Computed values

HSEsol predicts that Mg2La2Pd in I4/mmm (+1.5% biaxial strain in the (001) plane) has a calculated E_g of 0.0 eV.
DFT (PBEsol) predicts that Pb₃SnS₄ in C2/m has an enthalpy of formation of -0.5 eV per atom.
When SrO (Fm-3m) is measured, the highest zone-centre phonon is 224 cm⁻¹. sX-LDA predicts that NaCl-type SrO (remark: doubtful: the cell isn't fully relaxed; without LO-TO splitting) has a highest phonon wavenumber at q = 0 (without LO–TO splitting) of 239 cm^-1.
When Sb2S3 (Pnma) is measured, the volume is 24.25 Å³/atom (173 K, diffraction). r2SCAN+D3(BJ) predicts that Sb₂S₃ in Pmn2₁ has a V/N of 29 Å³ per atom.
r2SCAN meta-GGA gives Ba₂PbS₃ in P-3m1 (remark: without LO-TO splitting) a highest phonon wavenumber at q = 0 (without LO–TO splitting) of 238 cm^-1.
HSE06 hybrid DFT gives IrSb3 in Im-3 a calculated minimum vertical band gap of 0.693 eV.
HISS predicts that Ga₆Se₅S in P3m1 has a calculated minimum vertical band gap of 2.283 eV.
optB88-vdW predicts that Ba₃Sr₃S₂Se₄ in C2 has a calculated E_g of 2.3 eV.
r2SCAN meta-GGA predicts that ordered RuAl₀.₇₅In₂.₂₅ in P1 (biaxially strained by +1.2% in the (001) plane) has a maximum first-shell bond length around indium of 3.335 angstrom and an out-of-plane strain normal to (001) of -0.900 %.
HSE12s predicts that Cs₂Ga₂BrCl₅ in P1 (biaxially strained by -1% in the (001) plane) has a calculated minimum vertical band gap of 4.882 eV.
PET-OMat-S (machine-learned potential) gives Au₂CuSn in P4/mmm (remark: without LO-TO splitting) a highest phonon wavenumber at q = 0 (without LO–TO splitting) of 134 cm^-1.
MACE-MPA-0 (machine-learned potential) gives ordered Ta₀.₅Nb₀.₅W in Imm2 a lowest zone-centre optic mode frequency (negative when imaginary) of 140.8 cm^-1.